Computed values

| formula | symmetry | functional | remark | result | measured |
|---|---|---|---|---|---|
| trigonal germanium dioxide (101̄1)/cubic Bi₁₂GeO₂₀(100) interface | - | r2SCAN+rVV10 with HSE06 band edges | this method missed its lab check | ΔEc (film relative to the substrate) 0.41 eV | - |
| MgFeRh2 | P4/mmm | r2SCAN with spin–orbit coupling | - | magnetocrystalline anisotropy constant -0.43 MJ/m³; magnetocrystalline anisotropy (MCA) -0.15 meV per magnetic atom | - |
| cubic magnesium scandium sulfide (100)/tetragonal Ca₄Sb₂O(001) interface | - | r2SCAN+rVV10 with HSE06 band edges | this method missed its lab check | ΔEv (film relative to the substrate) -2.14 eV; ΔEc (film relative to the substrate) -0.89 eV | - |
| Ba₃Pt₂ | No. 166 | r2SCAN+rVV10 | - | electric field gradient Vzz at Pt -1.79 ×10²¹ V/m²; EFG asymmetry parameter η at the Pt site 0.00 | - |
| rock-salt lithium iodide | - | BEEF-vdW | without LO-TO splitting | top zone-centre optical mode 108 1/cm | LiI (Fm-3m): highest zone-centre phonon 144 cm⁻¹ (film, far-infrared transmission) |
| BiCr2IrO8 | Cmmm | r2SCAN+U | - | density of states at the Fermi level with spin-orbit coupling 0.07 per eV per atom | - |
| Fe3GeC | C2/c | r2SCAN with spin–orbit coupling | - | magnetocrystalline anisotropy constant 0.40 MJ/m³; magnetocrystalline anisotropy (MCA) 0.046 meV per magnetic atom | - |
| CuAlOTe | No. 129 | r2SCAN | - | atomic volume 15.9 A^3/atom | - |